Pt5Co2Mn (Fmm2) was studied in r²SCAN, where its magnetization M equals 1.24 μ_B/atom.
A (110) slab of Ga5CoRh4 (P4/mmm) (6.3 Å slab) was studied in HSE06, where its magnetization M equals 0.15 μ_B/atom.
Within HSE03, AlCuCoIr (F-43m) is found to have a magnetization M of 0.43 μ_B/atom.
The (010) surface of Ni5Si (Cmmm) (15.3 Å film) was studied in HSE06, where its magnetization M equals 0.45 μ_B/atom.
A (11-20) slab of Pd2Co3Fe (P3m1) (5.2 Å slab) was studied in HSE06, where its magnetization M equals 1.65 μ_B/atom.
Cu3Ni2RhCo (P21/m) was studied in BEEF-vdW, where its magnetization M equals 0.48 μ_B/atom.
Within PBEsol, CuSc2S2Te2O14 (P-1) is found to have a magnetization M of 0.05 μ_B/atom.
TiPrGe (P4/nmm) was studied in LDA, where its magnetization M equals 0.71 μ_B/atom.
In experiments on Rh2CoSb (I4/mmm), the saturation moment per atom is 0.65 μB (tetragonal D0_22 Heusler, single crystal, 2 K, magnetometry). Within SCAN+rVV10, Rh2CoSb (I4/mmm) is found to have a magnetization M of 0.56 μ_B/atom.
A (110) slab of Co2TiSc (ca. 8 Å thick, outermost scandium exchanged for yttrium) was studied in PBEsol, where its magnetization M equals 0.01 μ_B/atom.
Within r²SCAN, a (010) slab of MnNaRb2O4 (P21/m) (14.9 Å slab) is found to have a magnetization M of 0.25 μ_B/atom.
Within LDA, a (110) slab of AlPt2Mn (P4/mmm) (4.0 Å slab) (remark: not the ground state) is found to have a magnetization M of 1.09 μ_B/atom.
A (11-20) slab of Ni2CoSr (R-3m) (8.0 Å slab) was studied in r²SCAN, where its magnetization M equals 0.71 μ_B/atom.
Within HSE06, a (110) slab of Al5CoIr4 (P4/mmm) (8.4 Å slab) is found to have a magnetization M of 0.06 μ_B/atom.
TlGdSe2 (R-3m) was studied in r²SCAN, where its magnetization M equals 1.75 μ_B/atom.
A (110) slab of Mn2CrSi (P4/mmm) (7.9 Å slab) was studied in TASK (remark: doubtful), where its magnetization M equals 1.66 μ_B/atom.